We ran DFT (r2SCAN) on SrCuAl3 (I4mm, #107) and found that its compression modulus is 67 GPa.
We ran DFT (r2SCAN) on MgPtSn (P-62m, #189) and found that its width of the photon-energy interval showing hyperbolic behaviour is 0.00 eV, its C* value in CIELAB colour space is 10, its lightness L* is 81, its a* (+ red, − green) is 5, its CIELAB yellow-blue coordinate b* is 8 and its minimum principal-axis plasma energy ħω_p,min is 4.78 eV.
When YCuZnAs2 (P3m1, #156) is calculated with DFT (r2SCAN), the E_f is -0.81 eV atom⁻¹.
When Ti2Pd2In (P4/mbm, #127) is calculated with DFT (r2SCAN), the E_f is -0.54 eV atom⁻¹.
We ran DFT (PBEsol) on 1T-CrTe2 and found that its intrinsic (phonon-limited) resistivity along the easy transport direction at 300 K is 33.55 μΩ-cm, its average transport spin polarization P (phonon scattering only) is -60 %, its abs(mean current spin polarization), e–ph scattering only is 60 % and its largest phonon-limited transport spin polarisation along any direction is 62 %.
When MgMoB4 (P6/mmm) is calculated with DFT (r2SCAN), the shear modulus of elasticity is 190 GPa and the E-modulus is 441 GPa.
When FeNbO4 (P21/c, #14) is calculated with r2SCAN+U, the lowest optical phonon frequency is -67 cm⁻¹.
When CuAu-type CuGaSe2 is calculated with hybrid DFT (HSE06), the calculated smallest direct band-gap energy E_g,dir is 0.95 eV, the calculated band gap with SOC is 0.87 eV, the theoretical density is 5.47 g/cc and the E_compound − E_competing phases is 13 meV/atom. In experiments on CuGaSe2 (I-42d), the band gap is 1.7 eV (experimental value quoted from Samanta). In experiments on CuGaSe2 (chalcopyrite, I-42d), the band gap is 1.68 eV and the density is 5.56 g/cm³.
When NiSi2 (Fm-3m) is calculated with DFT (r2SCAN), the V/N is 13.0 Å^3/atom. In the lab, it shows a volume of 13.17 Å³/atom (diffraction).
We ran DFT (r2SCAN) on Zr2NH2 (P-3m1, #164) and found that its theoretical density is 6.43 g/cc, its E_compound − E_competing phases is 0 meV/atom, its E_coh is 5.33 eV atom⁻¹ and its total density of states (TDOS) at E_F is 0.33 per eV per atom.
When Sr2TmTaO6 (P21/c, #14) is calculated with DFT (r2SCAN), the compression modulus is 156 GPa.
When LiAgTe (F-43m) is calculated with hybrid DFT (HSE06), the calculated band-gap energy is 1.65 eV.